Q: What does DFT (PBEsol) give for the (110) surface of CuSn4 (Ccce) (8.3 Å film)?
A: The mean distance to the nearest neighbour is 2.654 Å, the distance between the film's outermost nuclei is 7.114 Å and the shortest distance between two atoms is 2.629 Å.

Task: estimate the DFT (PBE) result for InGaAlAs3 (P3m1, no. 156).
Answer: formation energy -0.34 eV/atom

Q: What does DFT (PBE) give for the (11-20) surface plane of LaY (R3m, no. 160) (film thickness 7.4 Å)?
A: The surface energy is 0.90 J/m2.

Q: What does DFT (PBE) give for NiAg2Al3 (P4/mmm)?
A: The elastic constant C33 is 108.9 GPa, the elastic constant C44 is 32.15 GPa, the Poisson's ratio (Hill average) is 0.373, the longitudinal speed of sound in a polycrystal is 4.710 km/s, the transverse speed of sound in a polycrystal is 2.119 km/s and the elastic Debye temperature is 287.9 K.

Q: What does DFT (PBE) give for PbGeSi (C2, no. 5)?
A: The density of states within about 0.4 eV of the Fermi level is 0.302 states/eV per atom.

Task: estimate the DFT (PBEsol) result for neutral interstitial H in MnSe2 (Pa-3, no. 205) (24-atom simulation cell, Se-rich chemical potentials) (remark: not the ground state).
Answer: formation energy 0.31 eV

Q: What does DFT (PBEsol) give for a 2D sheet of NiNb2S5 (Cmcm, no. 63) (2-layer slab)?
A: The calculated band gap is 0.00 eV.

Q: What does HSE06@PBE give for the (10-10) surface plane of HfSiO4 (P63mc, no. 186) (film thickness 5.1 Å)?
A: The electron affinity is 2.55 eV.

Q: What does DFT (PBEsol) give for a neutral Ti-on-Mg antisite in MgCdTi2O6 (R3) (40-atom cell, from the pure elements)?
A: The formation energy is 0.81 eV.

Q: What does DFT (PBEsol) give for the (010) surface of LiSr2Ge3 (Pnnm) (11.7 Å film)?
A: The mean distance to the nearest neighbour is 2.782 Å, the distance between the film's outermost nuclei is 10.50 Å and the shortest distance between two atoms is 2.498 Å.

Q: What does SevenNet-l3i5 (machine-learned potential) give for Bi2Sb4Te5Se (P3m1, no. 156) (remark: doubtful: it includes the strain energy of another functional's geometry)?
A: The formation energy is -0.15 eV/atom.

Task: estimate the DFT (r2SCAN) result for a neutral vacant Lu site in LuAu2In (Fm-3m, no. 225) (simulation box of 32 atoms).
Answer: density of states within about 0.4 eV of the Fermi level 0.380 states/eV per atom

Task: estimate the PET-OMat-S (machine-learned potential) result for Ag4AuBi (C2).
Answer: shear modulus (Hill average) 16.87 GPa, Young's modulus (Hill average) 47.13 GPa, highest zone-centre vibration of the computed cell 131.3 cm⁻¹ and energy of mixing from Au5Bi and Ag5Bi in the R32 structure -20.91 meV/atom

Q: What does SevenNet-l3i5 (machine-learned potential) give for hexagonal InN?
A: The volume is 16.1 Å³/atom.
Experiment gives it a volume of 15.39 Å³/atom (diffraction).

Q: What does WC give for a Bi-for-Sn substitution in SnSiGe2 (R3m, no. 160) (Bi doping level: 14.3%)?
A: The calculated gap between filled and empty levels is 0.000 eV.

Q: What does DFT (PBEsol) give for Pt3PdGe2Si2 (Pm)?
A: The density of states within about 0.4 eV of the Fermi level is 0.270 states/eV per atom.